Calculated properties

Ti₃NbB₄ (R-3m)
functional: PET-OMat-S (machine-learned potential)
arithmetic mean of the Voigt and Reuss shear moduli: 52.61 GPa
aggregate Young's modulus Y (VRH): 144.0 GPa
stiffness matrix element C11: 256.7 GPa
stiffness matrix element C12: 119.9 GPa
stiffness matrix element C13: 172.0 GPa
stiffness matrix element C33: 198.4 GPa

elemental nitrogen (Pa-3)
functional: r²SCAN+D3(BJ)
atomic volume: 20 Å^3/atom

barium zirconium oxide (I4/mcm)
functional: DD-r²SCANH
calculated smallest direct gap: 5.555 eV
median photon energy of the optical transitions: 10.76 eV
measured: BaZrO3 (cubic perovskite, Pm-3m): smallest direct gap 4.86 eV (UV-visible transmittance)

Nb₂Ga₃ (P-1)
functional: PBEsol
remark: doubtful: it relaxed to a cell whose proportions differ from the given one's by over 8%
mean density of states in a window of roughly ±0.2 eV centred on EF: 0.409 states/eV per atom

PtFe₆Ni₇ (P4/mmm), under an applied pressure of 3 GPa
functional: r2SCAN
mean density of states in a window of roughly ±0.4 eV centred on EF: 0.725 states/eV per atom
electron spin polarization in an energy window around EF: -56.70 %
maximum spin magnetic moment on a single atom: 2.954 μ_B

Zn₂CdSe₃ (Cmc2₁), in the Zn₂CdS₃ lattice
functional: r2SCAN
calculated electronic band gap: 2.1 eV

C₁₂H₁₀Br₂ZnN₂O₄ (P-1)
functional: vdW-DF-C09
remark: doubtful
harmonic mean of the directional hole effective masses: 0.993 m₀

InAl₂P₂As (Imm2)
functional: r2SCAN
formation energy per atom: -0.6 eV/atom

V₄Rh₄As₃P (Pm)
functional: r2SCAN
average V-site bond length (first coordination sphere): 2.830 angstrom

C₄H₈N₁₀O₈ (P-1)
functional: HSE06+D3(BJ)
remark: doubtful: the cell isn't fully relaxed
calculated electronic band gap: 3.9 eV

ScRh₄Al₃ (R-3m), in the ScRh₄Ga₃ lattice
functional: PBEsol
calculated electronic band gap: 0.0 eV

As4S3Te3, sheet, -3% biaxial strain in its plane
functional: LDA
CBM effective mass: 0.24 m₀